1. C$_{2}$Na$_{2}$Pd in P$\bar{3}$m1, trigonal: DFT-PBEsol theoretical density 3.271 g/cm^3, mean NN distance 1.950 Å, cell parameter a 4.453 Å, lattice constant c 5.216 Å, average Na-site bond length (12 nearest neighbors) 3.037 Å; vs experiment: a = 4.464 Å (powder diffraction)
2. ordered Mg$_{0.75}$Zn$_{0.25}$O in Pm$\bar{3}$m, cubic, biaxially strained by -1.6% in the (001) plane: DFT-PBE theoretical density 4.388 g/cm^3, mean NN distance 2.102 Å, shortest bond length from O to its first coordination sphere 2.102 Å, largest O–ligand distance in the first coordination shell 2.165 Å, lattice strain perpendicular to the (001) planes 1.354 %
3. MgTe in Fm$\bar{3}$m, cubic, initial structure: P3221: PBE+D3(BJ) theoretical density 4.964 g/cm^3, mean NN distance 2.940 Å, cell parameter a 5.880 Å, shortest Mg–X distance (X any atom) 2.940 Å; vs experiment: MgTe (wurtzite, P63mc): density 3.85 g/cm³
4. NNb in P6$_{3}$mc, hexagonal: DFT-PBE theoretical density 6.750 g/cm^3, mean NN distance 1.979 Å, cell parameter a 3.184 Å, lattice constant c 5.991 Å, shortest Nb–X distance (X any atom) 1.979 Å; vs experiment: NNb (cubic, Fm-3m): density 8.36 g/cm³ (theoretical density)
5. CdNa$_{2}$S$_{4}$Sn in I$\bar{4}$2m, tetragonal: DFT-PBEsol theoretical density 3.876 g/cm^3, mean NN distance 2.596 Å, cell parameter a 7.270 Å, lattice constant c 6.571 Å, average S-site bond length (2 nearest neighbors) 2.493 Å
6. O$_{4}$SnTi in Pmma, orthorhombic: DFT-PBE theoretical density 2.355 g/cm^3, mean NN distance 1.850 Å, cell parameter a 6.094 Å, unit-cell edge length b 6.119 Å, lattice constant c 8.718 Å, average Sn-site bond length (4 nearest neighbors) 1.934 Å
7. BrI$_{2}$Tl$_{3}$ in P$\bar{6}$m2, hexagonal: DFT-PBE theoretical density 6.105 g/cm^3, mean NN distance 3.483 Å, cell parameter a 4.805 Å, lattice constant c 12.88 Å, average I-site bond length (6 nearest neighbors) 3.559 Å
8. HfTe$_{2}$ in Fd$\bar{3}$m, cubic: DFT-PBEsol theoretical density 8.132 g/cm^3, mean NN distance 2.865 Å, cell parameter a 11.23 Å, average Hf-site bond length (6 nearest neighbors) 2.865 Å
9. PbSe$_{3}$Ti in Amm2, orthorhombic: DFT-PBE theoretical density 5.811 g/cm^3, mean NN distance 2.498 Å, cell parameter a 4.860 Å, unit-cell edge length b 7.178 Å, lattice constant c 8.060 Å, average Se-site bond length (first coordination sphere) 2.449 Å
10. C5Si9 in R3m: DFT-PBE theoretical density 2.970 g/cm^3, mean NN distance 1.926 Å, cell parameter a 2.896 Å, lattice constant c 72.23 Å, average C-site bond length (4 nearest neighbors) 1.817 Å
11. Sn in Pm$\bar{3}$m, cubic: DFT-PBE theoretical density 6.675 g/cm^3, mean NN distance 3.091 Å, cell parameter a 3.091 Å, average Sn-site bond length (6 nearest neighbors) 3.091 Å; vs experiment: Sn (body-centred tetragonal, I41/amd): density 7.28 g/cm³
12. LiO$_{6}$RbTa$_{2}$ in R32, rhombohedral: DFT-PBE theoretical density 7.184 g/cm^3, mean NN distance 2.131 Å, cell parameter a 5.629 Å, lattice constant c 13.90 Å, average Rb-site bond length (12 nearest neighbors) 2.829 Å
13. AsNb$_{3}$P$_{2}$ in Cc, monoclinic: DFT-r2SCAN theoretical density 6.983 g/cm^3, mean NN distance 2.538 Å, cell parameter a 4.777 Å, unit-cell edge length b 14.32 Å, lattice constant c 6.251 Å, ∠(a, c) of the conventional cell 112.4 degrees
14. CoMoSi$_{4}$ in R$\bar{3}$m, rhombohedral: DFT-PBEsol theoretical density 5.292 g/cm^3, mean NN distance 2.305 Å, cell parameter a 3.617 Å, lattice constant c 22.20 Å, average Mo-site bond length (8 nearest neighbors) 2.607 Å
15. O$_{6}$Pb$_{2}$SbSc in Fm$\bar{3}$m, cubic, biaxially strained by +3% in the (001) plane: DFT-PBEsol theoretical density 8.149 g/cm^3, mean NN distance 2.175 Å, shortest bond length from Sb to its first coordination sphere 1.958 Å, largest Sb–ligand distance in the first coordination shell 2.025 Å, lattice strain perpendicular to the (001) planes -1.792 %
16. hcp Ta in P6$_{3}$/mmc, hexagonal: DFT-PBEsol theoretical density 16.57 g/cm^3, mean NN distance 2.872 Å, cell parameter a 2.872 Å, lattice constant c 5.079 Å, shortest Ta–X distance (X any atom) 2.872 Å; vs experiment: Ta (Im-3m): density 16.6 g/cm³ (bulk)
17. Ba$_{2}$Sb in I4/mmm, tetragonal: DFT-PBEsol theoretical density 5.268 g/cm^3, mean NN distance 3.531 Å, cell parameter a 5.153 Å, lattice constant c 18.82 Å, average Ba-site bond length (first coordination sphere) 3.886 Å; vs experiment: density 5.23 g/cm³ (La2Sb type, X-ray diffraction), a = 5.22, c = 18.46 Å (La2Sb type, X-ray diffraction)
18. N$_{2}$O$_{2}$Sc$_{2}$Ti in P$\bar{6}$m2, hexagonal: DFT-PBEsol theoretical density 4.036 g/cm^3, mean NN distance 2.065 Å, cell parameter a 3.193 Å, lattice constant c 9.219 Å, average Ti-site bond length (3 nearest neighbors) 1.843 Å
19. Cu2NiAg in R3m: DFT-PBEsol theoretical density 9.730 g/cm^3, mean NN distance 2.513 Å, cell parameter a 2.627 Å, average Cu-site bond length (12 nearest neighbors) 2.586 Å
20. MoPI in P-6m2: rev-vdW-DF2 theoretical density 5.754 g/cm^3, mean NN distance 2.580 Å, cell parameter a 3.694 Å, lattice constant c 12.39 Å, average Mo-site bond length (6 nearest neighbors) 2.619 Å
21. CuO$_{4}$Zn$_{3}$ in Cm, monoclinic: DFT-r2SCAN theoretical density 5.708 g/cm^3, mean NN distance 1.951 Å, cell parameter a 11.88 Å, unit-cell edge length b 3.203 Å, lattice constant c 5.609 Å, ∠(a, c) of the conventional cell 118.0 degrees
22. Ba3Sn2Te7 in I4/mmm: DFT-PBEsol theoretical density 5.896 g/cm^3, mean NN distance 3.014 Å, cell parameter a 5.573 Å, lattice constant c 27.97 Å, average Sn-site bond length (6 nearest neighbors) 2.913 Å
23. LaAgOTe in P3m1: DFT-PBEsol theoretical density 6.459 g/cm^3, mean NN distance 2.426 Å, cell parameter a 4.222 Å, lattice constant c 6.501 Å, average La-site bond length (3 nearest neighbors) 2.439 Å
24. In2Te2S in R3m: PBE+D3(BJ) theoretical density 6.277 g/cm^3, mean NN distance 2.808 Å, cell parameter a 4.086 Å
25. O$_{3}$Sb$_{2}$ in P$\bar{3}$m1, trigonal: DFT-r2SCAN theoretical density 6.907 g/cm^3, mean NN distance 2.241 Å, cell parameter a 3.792 Å, lattice constant c 5.627 Å, average Sb-site bond length (4 nearest neighbors) 2.271 Å; vs experiment: O3Sb2 (phase not stated): density 5.5 g/cm³
26. Ga3As2Sb in P2/m: DFT-r2SCAN theoretical density 6.479 g/cm^3, mean NN distance 2.686 Å, cell parameter a 6.686 Å, unit-cell edge length b 3.864 Å, lattice constant c 9.541 Å, ∠(a, c) of the conventional cell 90.16 degrees
27. willemite-II Si3N4 in I-43d, +1% biaxial strain in the (001) plane: DFT-PBEsol theoretical density 3.433 g/cm^3, mean NN distance 1.751 Å, shortest bond length from Si to its first coordination sphere 1.751 Å, largest Si–ligand distance in the first coordination shell 1.754 Å, lattice strain perpendicular to the (001) planes -1.079 %; vs experiment: unstrained Si3N4 (β, P63/m): density 3.2 g/cm³ (whisker)
28. BiO$_{6}$Sn$_{2}$Ta in Pmm2, orthorhombic: DFT-PBE theoretical density 6.959 g/cm^3, mean NN distance 2.074 Å, cell parameter a 3.897 Å, unit-cell edge length b 8.044 Å, lattice constant c 5.506 Å, average Sn-site bond length (8 nearest neighbors) 2.771 Å
29. Rb2TlSbCl6 in Fm-3m: DFT-PBEsol theoretical density 3.438 g/cm^3, mean NN distance 2.916 Å, cell parameter a 11.11 Å, average Sb-site bond length (6 nearest neighbors) 2.624 Å
30. GePbSn$_{2}$ in Pmm2, orthorhombic: DFT-PBE theoretical density 6.168 g/cm^3, mean NN distance 2.785 Å, cell parameter a 4.581 Å, unit-cell edge length b 4.628 Å, lattice constant c 6.568 Å, average Pb-site bond length (4 nearest neighbors) 2.858 Å
31. HfO$_{4}$W in P2$_{1}$/c, monoclinic: DFT-PBEsol theoretical density 9.995 g/cm^3, mean NN distance 2.008 Å, cell parameter a 5.696 Å, unit-cell edge length b 4.842 Å, lattice constant c 5.736 Å, ∠(a, c) of the conventional cell 116.4 degrees
32. BiCaI in Fmmm, orthorhombic: DFT-PBE theoretical density 6.005 g/cm^3, mean NN distance 3.153 Å, cell parameter a 7.183 Å, unit-cell edge length b 9.675 Å, lattice constant c 11.97 Å, average Bi-site bond length (first coordination sphere) 3.101 Å